Simulation summary

Compound & Space group & Theory & Remark & Enthalpy of formation [eV per atom] & lab value \\
\hline
β-Fe2O3 & - & r²SCAN & - & -1.54 & Fe2O3 (haematite, R-3c): formation enthalpy -824.2 kJ/mol (298.15 K) \\
Mg2Cd2S3Se & P4/mmm & BEEF-vdW & doubtful: it includes the strain energy of another functional's geometry & -0.95 & - \\
TaWCSi & R3m & GGA-PBEsol & - & -0.19 & - \\
Hf5Ir4Co & P4/mmm & r²SCAN & not the ground state & -0.90 & - \\
Co2NiPtAl4 & Pmm2 & optB88-vdW & doubtful: it includes the strain energy of another functional's geometry & -0.68 & - \\
RuAu4Cu3 & Pmmm & HSE & - & 0.11 & - \\
Au2BiScSe4 & Amm2 & WC & - & -0.38 & - \\
Ta8Ni3Pt & I4/m & HSE & doubtful: it includes the strain energy of another functional's geometry & -0.30 & - \\
BeHg2ZnTe4 & R3m & vdW-DF2 & - & -0.13 & - \\
CrPtGa & P3m1 & GGA-PBEsol & doubtful & -0.24 & - \\
Zn4Sn2Te3Se3 & C2/m & AM05 & doubtful: it includes the strain energy of another functional's geometry & -0.29 & - \\
Sc3InO6 & R3 & AM05 & doubtful: it includes the strain energy of another functional's geometry & -2.99 & - \\
In3AlNP3 & P3m1 & rev-vdW-DF2 & doubtful: it includes the strain energy of another functional's geometry & -0.16 & - \\
W5Te8 & C2/m & r²SCAN & - & 0.11 & - \\
Sc2GeSe & Fmmm & SevenNet-l3i5 (machine-learned potential) & - & -1.25 & - \\
CaMgCu2P2 & P-3m1 & DFT-LDA & - & -0.71 & - \\
BaCuPb2 & Cmcm & GGA-PBEsol & - & -0.31 & - \\
Rb2CuAuC4 & P4/mmm & GGA-PBEsol & - & 0.32 & - \\
Au5Cu & P-62m & OFR2 & - & 0.01 & - \\
RbCoO2 & P63/mmc & AM05 & - & -1.14 & - \\
SrCa2Ga4O9 & R32 & HSE & doubtful: it includes the strain energy of another functional's geometry & -2.28 & - \\
chalcopyrite AgInTe2 & - & PBEsol+D3 & - & -0.20 & formation enthalpy -115.1 kJ/mol (powder, 298 K, solid-state EMF at 420-489 K) \\
La5BiSe4 & I4/m & HSE & doubtful: it includes the strain energy of another functional's geometry & -2.01 & - \\
Zn7S2Te5 & R3m & GAM & doubtful: it includes the strain energy of another functional's geometry & -0.34 & - \\